| formula | symmetry | case | functional | remark | result | observed |
|---|---|---|---|---|---|---|
| BeCd4SSe4 | No. 44 | - | r2SCAN | without LO-TO splitting | highest zone-center phonon 467 cm⁻¹ | - |
| kawazulite (Bi2Te2Se) | - | +5.4% shear strain between [11-20] and [1-100] | DD-r2SCANH | - | calculated band gap 0.6 eV | unstrained Bi2Te2Se (R-3m): band gap = 0.29 eV (maximum of Bi2Te3-Bi2Se3 alloy series, near this composition) |
| CaZn3Te4 | Pm | - | r2SCAN | - | calculated smallest direct gap 1.470 eV | - |
| MoPdZn2 | No. 123 | - | OFR2 | - | volume 14 Å³ per atom | - |
| BaPbTe2 | No. 166 | on the lattice of SrPbTe2 | HSE06 | - | calculated band gap 2.2 eV | - |
| Ga7PAs4Sb2 | No. 160 | - | PBEsol | without LO-TO splitting | highest zone-center phonon 344 cm⁻¹ | - |
| CdZn3S3Te | No. 156 | - | LDA | - | volume 22 Å³ per atom | - |
| β-gallium(II) sulfide | No. 194 | - | HSE06+D3 | - | lattice constant a 3.584 Å; lattice constant c 15.80 Å; density 3.846 g/cm³; mean distance to the nearest neighbour 2.327 Å | a = 3.587, c = 15.504 Å (2H hexagonal (beta), X-ray diffraction), density = 3.86 g/cm³ (hexagonal (lamellar)) |
| Ge2BiSbSe5 | Cm | - | r2SCAN | - | volume 28 Å³ per atom | - |
| Zr6Ti4CuAg | No. 139 | - | LDA | - | density of states within about 0.4 eV of the Fermi level 1.198 states/eV per atom | - |
| hafnium germanate | No. 65 | - | LDA | - | bulk modulus 242 GPa | HfGeO4 (I41/a): bulk modulus = 242 GPa |
| ZrTa2C | No. 65 | +1% biaxial strain in the (001) plane | PBEsol | - | volume 16 Å³ per atom | - |
| BaMgAg2V2O8 | No. 147 | - | r2SCAN | - | calculated band gap 3.3 eV | - |
| GaSbOS2 | No. 129 | - | rVV10 | without LO-TO splitting | highest zone-center phonon 515 cm⁻¹ | - |
| Ti3Cu4 | I4/mmm | +1% biaxial strain in the (001) plane | PBEsol | - | density of states within about 0.2 eV of the Fermi level 0.540 states/eV per atom; spin polarisation near the Fermi level 4.01 %; largest spin moment on one atom 0.238 μB; energy relative to the unstrained cell 1.804 meV/atom; mean in-plane stress, positive in tension 2.204 GPa | unstrained Ti3Cu4 (I4/mmm): ordered moment = 0.17 μB (single crystal, for Ti, 5 K, single-crystal neutron diffraction) |
| cesium selenide | No. 43 | - | PBEsol | - | static dielectric constant 9 | - |